Calculated properties

| Crystal | Space group | System | expt. | Method | Remark | Calculated smallest direct gap [eV] |
|---|---|---|---|---|---|---|
| Li₄CaN₂ | I4₁/amd, tetragonal | biaxially strained by +2.4% in the (001) plane, cell otherwise fixed | - | PBEsol | - | 1.420 |
| orthorhombic ZnSiN₂ | - | external pressure of 5 GPa | - | r2SCAN | - | 4.354 |
| 2H-SiC | P6₃mc, hexagonal | initial structure: wurtzite | SiC (cubic, F-43m): smallest direct gap = 6.0 eV (300 K) | HSE06 | - | 5.063 |
| AlBiO₃ | Pm3̄m, cubic | lattice fixed to that of TiBiO₃ | - | HSE06 | - | 2.917 |
| Ga3AlN4 | P3m1 | -1.2% biaxial strain in the (10-10) plane | Ga3AlN4 (alloy, P63mc): band gap = 3.95 eV (film, 106 nm, 300 K, spectroscopic ellipsometry) | r2SCAN | - | 2.877 |
| WZ AlAs | - | (0001) biaxial strain, ε = -3% | unstrained AlAs (zincblende, F-43m): smallest direct gap = 3.14 eV (300 K, transmission) | LDA | - | 1.929 |
| Ga3P2As | P3m1 | - | - | HSE06 | - | 1.677 |
| layered LiCoO2 | R-3m | - | - | GW (G₀W₀@PBE) | - | 2.098 |
| SrBiCuS3 | Cmcm | - | - | AM05 | - | 1.629 |
| Na₂Hf₂O₅ | P4/mmm, tetragonal | - | - | PBE | - | 2.575 |
| SiO2 | P6222 | +0.75% uniaxial strain along [1-100] | unstrained SiO2 (P42/mnm): optical gap = 8.75 eV (single crystal, 290 K, optical absorption threshold) | HSE06@PBE | - | 7.647 |
| In₃Ga₂AlN₆ | P3m1, trigonal | strained +4.5% in shear between [112̄0] and [11̄00] | - | PBE0@PBE | - | 2.018 |
| W3S5Se | Cm | - | - | HSE06@PBE | - | 1.729 |
| K₂Zn₃P₂I₂ | Ima2, orthorhombic | - | - | PBE0@PBE | - | 3.966 |
| ordered Ga₀.₅Al₀.₅N | R3̄m, rhombohedral | (0001) biaxial strain, ε = -2% | - | PBE0@PBE | - | 5.241 |
| ordered Ge₁.₅Si₁.₅N₄ | P6̄, hexagonal | biaxially strained by +3.6% in the (0001) plane, cell otherwise fixed | - | PBE0@PBE | - | 4.182 |
| ordered Ba₀.₅Sr₀.₅ZrO₃ | Pmm2, orthorhombic | - | - | HSEsol | - | 5.036 |
| Cd2SeTe | R3m | -1.5% biaxial strain in the (0001) plane | - | r2SCAN | - | 0.502 |
| Li₂GeWO₆ | R3̄, rhombohedral | (101̄0) biaxial strain, ε = +1.2% | - | PBE | - | 2.985 |
| In₅AlP₂As₄ | Pm, monoclinic | (001) biaxial strain, ε = -1.6% | - | PBE | doubtful: the gap is so narrow that the bands may be crossed or inverted | 0.041 |
| TlCl | Cmcm, orthorhombic | (100) biaxial strain, ε = +0.5% | unstrained TlCl (CsCl structure, Pm-3m): smallest direct gap = 3.41 eV (4.2 K, X6+ to X6-) | HSE06@PBE | - | 2.927 |
| CuBr-IV | - | biaxially strained by +2.25% in the (001) plane, cell otherwise fixed | unstrained CuBr (zinc blende, F-43m): band gap = 3.05 eV (298 K) | PBE+D3(BJ) | doubtful: a control may not isolate what it is meant to, or may not be quite as described | 0.874 |
| WMoS4 | P-6m2 | +3.6% uniaxial strain along [0001] | unstrained Mo0.5W0.5S2 (alloy, 2H, P63/mmc): smallest direct gap = 1.94 eV (80 K, reflectance spectroscopy) | optB88-vdW | - | 1.464 |
| double perovskite Ba₂ZnWO₆ | - | [110] axis strained uniaxially by +2.4% | - | GW (G₀W₀@PBE) | - | 4.431 |